DFT results

compound & space group & case & functional & remark & highest Γ-point phonon frequency [cm-1] & experiment \\
\hline
ScAsS$_{3}$Se & P1, triclinic & - & r²SCAN & without LO-TO splitting & 448 & - \\
alpha-Si3N4 & P31c & +4.5% shear strain between [0001] and [11-20] & r²SCAN & without LO-TO splitting & 1040 & unstrained Si3N4 (P31c): highest zone-centre phonon 1034 cm⁻¹ (powder, Raman spectroscopy at room temperature) \\
NbOs3 & Pm-3m & - & r²SCAN & without LO-TO splitting & 193 & - \\
LuCuSi (lutetium copper silicide) & P6$_{3}$mc, hexagonal & +3% biaxial strain in the (0001) plane, other dimensions held & GGA-PBEsol & without LO-TO splitting & 287 & - \\
ScCo$_{2}$Pb intermetallic & Fm-3m, cubic & - & SevenNet-l3i5 (machine-learned potential) & without LO-TO splitting & 196 & - \\
Ta$_{2}$Co intermetallic & I4/mcm, tetragonal & +2% biaxial strain in the (110) plane, other dimensions held & r²SCAN & without LO-TO splitting & 298 & - \\
ordered Sn$_{0.4}$Si$_{0.4}$Ge$_{0.2}$ & R3m, rhombohedral & -2.4% uniaxial strain along [0001], other dimensions held & r²SCAN & without LO-TO splitting & 420 & - \\
TiNbVBi & I4/mmm & -1% biaxial strain in the (100) plane & PET-OMAD-S (machine-learned potential) & without LO-TO splitting & 243 & - \\
Mg3CdTeS3 & R3m & - & r²SCAN & without LO-TO splitting & 319 & - \\
Ti2Pt2NiCuAl2 & P-4m2 & - & r²SCAN & without LO-TO splitting & 337 & - \\
Ti$_{2}$Mo$_{2}$C$_{3}$ (titanium molybdenum carbide) & C2/m, monoclinic & - & HSE & without LO-TO splitting & 750 & - \\
MoP$_{2}$ (molybdenum phosphide) & Cmc2$_{1}$, orthorhombic & -1% biaxial strain in the (100) plane & GGA-PBEsol & without LO-TO splitting & 545 & - \\
CsScS2 & P63/mmc & - & vdW-DF3-opt2 & without LO-TO splitting & 358 & - \\
Ni$_{5}$Si (nickel silicide) & Cmmm, orthorhombic & - & HSE & doubtful; without LO-TO splitting & 319 & - \\
MgZn3O4 & Pmmm & - & GGA-PBEsol & without LO-TO splitting & 504 & - \\
anti-CdI2-type Ti$_{2}$O & - & +3% shear strain between [11-20] and [1-100] & BEEF-vdW & without LO-TO splitting & 478 & - \\
wurtzite BP & - & -2.4% uniaxial strain along [0001] & SOGGA11 & without LO-TO splitting & 828 & unstrained BP (zinc blende, F-43m): highest zone-centre phonon 794 cm⁻¹ (300 K, Raman scattering) \\
ordered Hf$_{0.5}$Zr$_{0.5}$MoN$_{2}$ & P2/m, monoclinic & - & GGA-PBEsol & without LO-TO splitting & 603 & - \\
Sn$_{7}$STe$_{6}$ & R-3m, rhombohedral & - & MACE-MPA-0 (machine-learned potential) & without LO-TO splitting & 178 & - \\
Ba$_{3}$Au$_{2}$Zn$_{2}$As$_{4}$ (barium gold zinc arsenide) & P-3m1, trigonal & - & BLYP & without LO-TO splitting & 176 & - \\
SbS$_{2}$ & C2/m, monoclinic & - & SevenNet-0+D3(BJ) (machine-learned potential) & without LO-TO splitting & 434 & - \\
Mo$_{5}$Ru$_{3}$ intermetallic & Cmmm, orthorhombic & - & GGA-PBEsol & without LO-TO splitting & 251 & - \\
zircon VGdO$_{4}$ & - & - & HSE & without LO-TO splitting & 929 & highest zone-centre phonon 884 cm⁻¹ (Raman) \\
AuAsS$_{2}$ & Pm, monoclinic & on the lattice of AuPS2 & rev-vdW-DF2 & without LO-TO splitting & 410 & - \\
Zn$_{3}$Al intermetallic & C2/m, monoclinic & +2% biaxial strain in the (010) plane, other dimensions held & HISS & without LO-TO splitting & 255 & - \\
Zn$_{3}$Pb$_{3}$Te$_{5}$Se & Cm, monoclinic & - & r²SCAN+rVV10 & without LO-TO splitting & 244 & - \\
SrTaN$_{2}$ (strontium tantalum nitride) & R-3m, rhombohedral & on the lattice of CaTaN2 & GGA-PBEsol & without LO-TO splitting & 668 & - \\
C$_{6}$Br$_{4}$O$_{6}$Ru$_{2}$ & C2/m, monoclinic & - & HSE06+D3(BJ) & without LO-TO splitting & 2237 & - \\
SrHe$_{2}$TiF$_{6}$ & Fm-3m, cubic & - & LDA & without LO-TO splitting & 659 & - \\
Al5P3BiSb & R3m & +5.4% shear strain between [1-100] and [0001] & PET-MAD-S 1.6 (machine-learned potential) & without LO-TO splitting & 448 & - \\
Ta$_{4}$MoC$_{4}$ (tantalum molybdenum carbide) & I4/m, tetragonal & - & r²SCAN & without LO-TO splitting & 731 & - \\
RhBa$_{4}$AsBrCl & P2/m, monoclinic & - & GGA-PBEsol & without LO-TO splitting & 153 & - \\